{"formula": "barium monosilicide (BaSi)", "sg": "Cmcm", "lab value": "volume = 30.97 Å³/atom (diffraction)", "xc": "MACE-MPA-0 (machine-learned potential)", "mean atomic volume [Å3/atom]": 31.6}
{"formula": "orthorhombic calcium dichloride", "sg": "Pnnm", "lab value": "volume = 28.09 Å³/atom (diffraction)", "xc": "LDA", "mean atomic volume [Å3/atom]": 25.8}
{"formula": "antifluorite disodium telluride", "case": "under 3 GPa", "lab value": "Na2Te (Fm-3m) at ambient pressure: volume = 32.42 Å³/atom (diffraction)", "xc": "PET-OMAD-S (machine-learned potential)", "mean atomic volume [Å3/atom]": 28.2}
{"formula": "hexagonal close-packed osmium", "case": "+0.8% (0001) biaxial strain", "lab value": "unstrained Os (P63/mmc): volume = 13.98 Å³/atom (diffraction)", "xc": "optB86b-vdW", "mean atomic volume [Å3/atom]": 14.3}
{"formula": "Ga3AlP4", "sg": "I-42m", "xc": "LDA", "mean atomic volume [Å3/atom]": 20.1}
{"formula": "columbium carbide (NbC)", "sg": "P-6m2", "lab value": "NbC (Fm-3m): volume = 11.16 Å³/atom (diffraction)", "xc": "GGA-PBEsol", "mean atomic volume [Å3/atom]": 11.3}
{"formula": "RbO3Br", "sg": "R3m", "case": "+0.5% biaxial strain in the (0001) plane", "xc": "WC", "mean atomic volume [Å3/atom]": 18.0}
{"formula": "fcc hafnium metal", "lab value": "Hf (P63/mmc): volume = 22.38 Å³/atom (diffraction)", "xc": "GGA-PBE", "mean atomic volume [Å3/atom]": 22.6}
{"formula": "zinc monoxide (ZnO)", "sg": "F-43m", "lab value": "ZnO (P63mc): volume = 11.90 Å³/atom (293 K, diffraction)", "xc": "LDA", "mean atomic volume [Å3/atom]": 11.3}
{"formula": "TaZr2B6", "sg": "R-3m", "xc": "GGA-PBEsol", "mean atomic volume [Å3/atom]": 9.7}
{"formula": "2H-carborundum", "sg": "P63mc", "case": "-0.5% (10-10) biaxial strain", "lab value": "unstrained SiC (P63mc): volume = 10.34 Å³/atom (diffraction)", "xc": "PET-OMat-S+D3(BJ) (machine-learned potential)", "mean atomic volume [Å3/atom]": 10.2}
{"formula": "C54-titanium disilicide", "case": "under 4 GPa", "lab value": "TiSi2 (Fddd) at ambient pressure: volume = 14.14 Å³/atom (diffraction)", "xc": "GGA-PBEsol", "mean atomic volume [Å3/atom]": 13.5}
{"formula": "ordered Ba0.5Sr0.5", "sg": "Pm-3m", "xc": "LDA", "mean atomic volume [Å3/atom]": 51.2}
{"formula": "SnAuLi2", "sg": "F-43m", "case": "under 4 GPa", "lab value": "SnAuLi2 (F-43m) at ambient pressure: volume = 16.68 Å³/atom (diffraction)", "xc": "GGA-PBEsol", "mean atomic volume [Å3/atom]": 15.8}
{"formula": "GaBaSiH", "sg": "P3m1", "lab value": "volume = 21.11 Å³/atom (diffraction)", "xc": "GGA-PBEsol", "mean atomic volume [Å3/atom]": 19.9}
{"formula": "HfTaZr2N4", "sg": "P-6m2", "xc": "r²SCAN", "mean atomic volume [Å3/atom]": 11.5}
{"formula": "ordered Sn0.125Si0.875", "sg": "P-4m2", "xc": "GGA-PBEsol", "mean atomic volume [Å3/atom]": 21.6}
{"formula": "yttrium hypocarbide (Y2C)", "sg": "R-3m", "case": "under 6 GPa", "lab value": "Y2C (R-3m) at ambient pressure: volume = 22.71 Å³/atom (diffraction)", "xc": "GGA-PBE", "mean atomic volume [Å3/atom]": 21.2}
{"formula": "zinc germanium dinitride (ZnGeN2)", "sg": "R3m", "lab value": "ZnGeN2 (Pna21): volume = 11.40 Å³/atom (diffraction)", "xc": "PET-OMAD-S (machine-learned potential)", "mean atomic volume [Å3/atom]": 11.5}
{"formula": "Ag4Sc", "sg": "I4/m", "lab value": "volume = 17.58 Å³/atom (diffraction)", "xc": "vdW-DF-C09", "mean atomic volume [Å3/atom]": 17.3}
{"formula": "hcp elemental cadmium", "case": "under 1 GPa", "lab value": "Cd (P63/mmc) at ambient pressure: volume = 21.59 Å³/atom (diffraction)", "xc": "PET-OMat-S (machine-learned potential)", "mean atomic volume [Å3/atom]": 22.1}
{"formula": "ordered ZnS0.5Se0.5", "sg": "P-4m2", "xc": "GGA-PBEsol", "mean atomic volume [Å3/atom]": 20.7}
{"formula": "C15 CaIr2", "sg": "Fd-3m", "xc": "vdW-DF2", "mean atomic volume [Å3/atom]": 19.6}
{"formula": "NbTiCAs", "sg": "P4/mmm", "xc": "AM05", "mean atomic volume [Å3/atom]": 13.8}
{"formula": "delafossite silver indium oxide", "lab value": "volume = 14.63 Å³/atom (diffraction)", "xc": "GGA-PBE", "mean atomic volume [Å3/atom]": 15.3}
{"formula": "niobium hemicarbide (Nb2C)", "sg": "P-3m1", "xc": "GGA-PBE", "mean atomic volume [Å3/atom]": 14.1}
{"formula": "B1 scandium monoantimonide", "lab value": "volume = 25.14 Å³/atom (diffraction)", "xc": "LDA", "mean atomic volume [Å3/atom]": 23.6}
{"formula": "SrSi", "sg": "Cmcm", "lab value": "volume = 27.64 Å³/atom (diffraction)", "xc": "GGA-PBE", "mean atomic volume [Å3/atom]": 27.6}
{"formula": "SnAuPdSb", "sg": "P3m1", "xc": "PET-OMAD-S (machine-learned potential)", "mean atomic volume [Å3/atom]": 21.2}
{"formula": "wurtzite ZnSe", "sg": "P63mc", "case": "at 2 GPa", "lab value": "ZnSe (P63mc) at ambient pressure: volume = 22.39 Å³/atom (diffraction)", "xc": "GGA-PBE", "mean atomic volume [Å3/atom]": 22.8}
{"formula": "antiperovskite potassium auride oxide", "case": "under 4.5 GPa", "lab value": "K3AuO (Pm-3m) at ambient pressure: volume = 28.78 Å³/atom (diffraction)", "xc": "GGA-PBEsol", "mean atomic volume [Å3/atom]": 24.3}
{"formula": "half-Heusler PtLuSb", "xc": "GGA-PBEsol", "mean atomic volume [Å3/atom]": 22.4}